Computed values

| Compound | Symmetry | System | observed | Method | Remark | Result |
|---|---|---|---|---|---|---|
| monoclinic copper(II) niobate | P21/c, monoclinic | (110) surface plane | - | r²SCAN+U+rVV10 | perhaps lowered by a distortion | E_surf 0.96 J/m2 |
| orthorhombic Co4IrPt4 | Cmmm, orthorhombic | - | - | r2SCAN meta-GGA | - | maximum magnetic moment on an individual atom 2.28 Bohr magnetons; saturation magnetisation μ_0M_s 1.04 T; modulus of the electron spin polarization P(EF) 46 %; energy gain of the FM state over the most stable alternative spin configuration 10 meV per magnetic atom |
| hexagonal Rh3SnGe2 | P6/mmm, hexagonal | (11-21) surface plane | - | DFT-LDA | - | E_surf 1.49 J/m2 |
| CsDyRu4Ge2As2 | P4/mmm | - | - | r2SCAN meta-GGA | - | ΔEf -0.62 eV/atom |
| orthorhombic bismuth arsenide | Pnma, orthorhombic | - | - | r²SCAN+rVV10 | - | theoretical density 8.30 g cm⁻³; formation energy ΔEcp relative to the most competing phases 43 meV per atom; cohesive energy 2.81 eV/atom; density of states at the Fermi level 0.03 per eV per atom |
| hexagonal SrAs | P-62m, hexagonal | - | - | r2SCAN meta-GGA | - | incompressibility 43 GPa |
| LiLa2MoO6 | P21/c | - | - | r²SCAN+U | - | net magnetic moment μ 0.10 μ_B/atom |
| orthorhombic ordered BaSnAs0.5P1.5 | Fmm2, orthorhombic | - | - | r²SCANh | - | net magnetic moment μ 0.00 μ_B/atom |
| hexagonal Ta4CN3 | P63/mmc, hexagonal | compare: mixture | - | DFT-LDA | - | LDA equilibrium volume 10.50 Å³/atom; LDA formation energy -1.308 eV/atom |
| GdIn15Ge8Te48 | P1 | - | - | r²SCAN+rVV10 | the magnetic order is undecided | maximum magnetic moment on an individual atom 7.04 Bohr magnetons; saturation magnetisation μ_0M_s 0.04 T; energy gain of the FM state over the most stable alternative spin configuration 0.0 meV per magnetic atom |
| trigonal germanium disulphide | P-3m1, trigonal | - | GeS2 (I-42d): volume 22.88 Å³/atom (diffraction) | r2SCAN meta-GGA | - | cell volume per atom 20.8 Å³/atom |
| tetragonal Ir3Pt5P3 | I41md, tetragonal | - | - | DFT (PBEsol) | - | incompressibility 269 GPa |
| trigonal Rh2TiTe6 | P-3m1, trigonal | - | - | r²SCAN+D4 | - | theoretical density 7.40 g cm⁻³; density of states at the Fermi level 0.499 per eV per atom |
| orthorhombic Y2HfTe4S | Pnma, orthorhombic | - | - | r²SCAN+rVV10 | - | theoretical density 6.94 g cm⁻³; formation energy ΔEcp relative to the most competing phases 110 meV per atom; cohesive energy 5.03 eV/atom |
| rhombohedral SnBi | R3m, rhombohedral | - | - | r²SCAN+rVV10 | - | shear elastic modulus 15 GPa; tensile modulus 38 GPa |
| tetragonal Na3W10Si16 | I4/mmm, tetragonal | (001) surface plane | - | r²SCAN+rVV10 | - | workfunction 2.61 eV |
| tetragonal Hf3Si4Se | I-4m2, tetragonal | (001) surface plane | - | r2SCAN meta-GGA | - | workfunction 4.88 eV |
| tetragonal ordered AcGa0.5Al0.5O3 | P4/mmm, tetragonal | - | - | HSE06 hybrid DFT | - | computed band gap Eg 5.47 eV |
| tetragonal FeNiSi4 | P4/mmm, tetragonal | (112) surface plane, without spin polarization | - | r2SCAN meta-GGA | - | workfunction 4.83 eV |
| orthorhombic CsVTeO6 | Ima2, orthorhombic | - | - | HSE06 hybrid DFT | - | computed lowest direct bandgap 3.47 eV |
| TlCu12In6Al5S24 | P1 | - | - | r²SCANh | - | computed band gap Eg 0.81 eV |
| triclinic TmSbO4 | P-1, triclinic | - | - | r2SCAN meta-GGA | - | cell volume per atom 12.2 Å³/atom |
| cubic LiCoH3 | Pm-3m, cubic | - | - | r2SCAN meta-GGA | - | shear elastic modulus 70 GPa; tensile modulus 169 GPa |
| orthorhombic Mg3Pt3Au2B | Pmc21, orthorhombic | (121) surface plane | - | r2SCAN meta-GGA | - | E_surf 1.16 J/m2 |
| cubic CaCu7O12 | Im-3, cubic | (110) surface plane | - | RPBE | relaxed again to a volume 8% larger than its try's | E_ads(H) from RPBE -2.17 eV; E_ads(Cl) from RPBE 0.38 eV; DFT-RPBE ΔΔE_ads(H − Cl) -2.55 eV |
| tetragonal Be2PI | I-42d, tetragonal | - | - | HSE06 hybrid DFT | - | computed lowest direct bandgap 2.52 eV |
| tetragonal TiV4MnRu2 | P4/mmm, tetragonal | - | - | r2SCAN meta-GGA | - | cell volume per atom 13.5 Å³/atom |
| trigonal Mg3Nb6O11 | P-3m1, trigonal | - | - | HSE06 hybrid DFT | - | computed band gap Eg 1.23 eV |
| trigonal Na2HfMoO6 | P-31c, trigonal | - | - | r2SCAN meta-GGA | - | cell volume per atom 13.2 Å³/atom |
| rhombohedral Lu2HgSe2S2 | R-3m, rhombohedral | - | - | HSE06 hybrid DFT | - | computed lowest direct bandgap 2.41 eV; computed electronic band gap Eg with SOC included 1.93 eV |
| orthorhombic Pd48Zn6As | Pmm2, orthorhombic | - | - | r2SCAN meta-GGA | - | cell volume per atom 15.0 Å³/atom |
| tetragonal SrIr2SiAs | P4/mmm, tetragonal | - | - | r2SCAN meta-GGA | - | theoretical density 10.05 g cm⁻³; formation energy ΔEcp relative to the most competing phases 30 meV per atom; cohesive energy 5.55 eV/atom; density of states at the Fermi level 0.35 per eV per atom |